Within LDA, orthorhombic ordered Nb$_{0.5}$Ta$_{0.5}$Si [Pmm2, no. 25] (-3% uniaxial strain along [001]) is found to have a density of states within about 0.2 eV of the Fermi level of 0.396 states/eV per atom and a mean Fermi velocity of 6.946 10⁵ m/s.

Within PBE, HfWSiGe [Pmmm] is found to have a lattice constant a of 3.432 Å, a lattice constant b of 4.063 Å, a lattice constant c of 4.759 Å, a density of 11.59 g/cm³ and a mean distance to the nearest neighbour of 2.659 Å.

Within rev-vdW-DF2, orthorhombic ReW$_2$NbSe$_8$ [Pmm2, no. 25] is found to have a mean electron mass of 0.62 m_e.

Within r2SCAN, FeCo3Cr2O8 [Cm] is found to have a largest spin moment on one atom of 3.970 μB.

Within HSE06@PBE, trigonal AlGa$_2$InSe$_4$ [P3m1, no. 156] (+2% biaxial strain in the (0001) plane) is found to have a calculated smallest direct gap of 1.107 eV.

Mn2Au [Cmcm] was studied in PBEsol, where its density of states within about 0.4 eV of the Fermi level equals 1.085 states/eV per atom and its largest spin moment on one atom equals 3.036 μB. In experiments on Mn2Au (I4/mmm), the ordered moment is 4 μB (for Mn, roughly, by neutron diffraction, on a powder).

Within PBEsol, tetragonal HfAl$_2$PbO$_6$ [I-42m, no. 121] (at 10 GPa) is found to have a volume of 10 Å³/atom.

rhombohedral ReW$_3$ [R-3m, no. 166] was studied in PET-OMat-S (machine-learned potential), where its energy of formation equals 0.1 eV/atom.

sillimanite (Al$_2$SiO$_5$) (-1.5% biaxial strain in the (100) plane) was studied in PBEsol, where its lattice constant a equals 7.814 Å, its lattice constant b equals 5.703 Å, its lattice constant c equals 7.405 Å, its density equals 3.262 g/cm³, its mean distance to the nearest neighbour equals 1.678 Å and its shortest distance from O to its first shell of neighbours equals 1.586 Å. Measurements on Al2SiO5 (Pnma) find a = 7.673, b = 5.768, c = 7.484 Å (diffraction, on the paper's own axes). Measurements on unstrained Al2SiO5 (sillimanite, Pnma) find a density of 3.241 g/cm³ (single crystal, 298 K).

hexagonal MnInO$_3$ [P6$_3$/mmc, no. 194] (-2.4% biaxial strain in the (0001) plane, other dimensions held) was studied in PBEsol (remark: not the ground state), where its density of states within about 0.2 eV of the Fermi level equals 0.145 states/eV per atom, its spin polarisation near the Fermi level equals -34.67 %, its largest spin moment on one atom equals 3.235 μB, its energy relative to the unstrained cell equals 19.41 meV/atom and its mean in-plane stress, positive in tension equals -11.24 GPa. Experimentally, MnInO3 (P63cm) has an ordered moment of 3.25 μB (for Mn, at 1.5 K, by neutron diffraction, on a powder).

Within PBE, trigonal NiPb$_2$Se$_2$Te [P3m1, no. 156] is found to have a density of states within about 0.2 eV of the Fermi level of 0.528 states/eV per atom.

Within PET-OMat-S (machine-learned potential), trigonal Ag$_3$Cs$_5$ [P3m1, no. 156] (remark: without LO-TO splitting) is found to have a top optical phonon of 82 cm-1.

Within MACE-MPA-0 (machine-learned potential), trigonal Ga$_2$AlAs$_3$ [P3m1, no. 156] is found to have a volume of 24 Å³/atom.

spinel disodium molybdate (-1% biaxial strain in the (001) plane) was studied in r2SCAN, where its calculated band gap equals 4.9 eV. In experiments on unstrained Na2MoO4 (Fd-3m), the optical gap is 4.57 eV (absorption edge from [F(R)hv]^2 plot, UV-Vis diffuse reflectance).

monoclinic VSnSe$_4$ [Pc, no. 7] was studied in MACE-MPA-0 (machine-learned potential), where its volume equals 24 Å³/atom.

Within PBE+D3(BJ), zinc-blende CdTe [F-43m] (remark: doubtful: it includes the strain energy of another functional's geometry) is found to have an energy relative to the wurtzite structure of -4.34 meV/atom.

orthorhombic InCsCl$_2$ [Cmcm, no. 63] (+4.5% shear strain between [100] and [001]) was studied in HSE06@PBE, where its calculated band gap equals 2.6 eV.

Within PW91, CsMnP [P4/nmm] (no spin) is found to have a density of states within about 0.4 eV of the Fermi level of 1.282 states/eV per atom.

tetragonal Sn$_2$GeC [P-4m2, no. 115] (+1% biaxial strain in the (001) plane) was studied in PBE, where its calculated band gap equals 0.0 eV.

A sheet of MoSTe (+1.5% biaxial strain in its plane) was studied in PET-MAD-S 1.6 (machine-learned potential) (remark: without LO-TO splitting), where its top optical phonon equals 385 cm-1.

orthorhombic Zn$_3$PSb [Pmm2, no. 25] (+2.4% biaxial strain in the (001) plane) was studied in PBEsol, where its lattice constant a equals 4.045 Å, its lattice constant b equals 4.269 Å, its lattice constant c equals 6.093 Å, its density equals 5.506 g/cm³, its mean distance to the nearest neighbour equals 2.511 Å and its shortest distance from Sb to its first shell of neighbours equals 2.660 Å.

Within r2SCAN0+D4, rhombohedral ZnHgSeTe [R3m, no. 160] (+2.4% biaxial strain in the (0001) plane, other dimensions held) is found to have a calculated smallest direct gap of 1.169 eV.

α-gallium(III) phosphate [P3$_1$21, no. 152] (+1.5% shear strain between [1-100] and [0001]) was studied in MACE-MPA-0+D3(BJ) (machine-learned potential), where its energy relative to the unstrained cell equals 0.347 meV/atom and its shear stress equals 0.572 GPa.

monoclinic Ti$_3$SrBa$_2$O$_9$ [Pm, no. 6] was studied in WC, where its mean electron mass equals 0.66 m_e.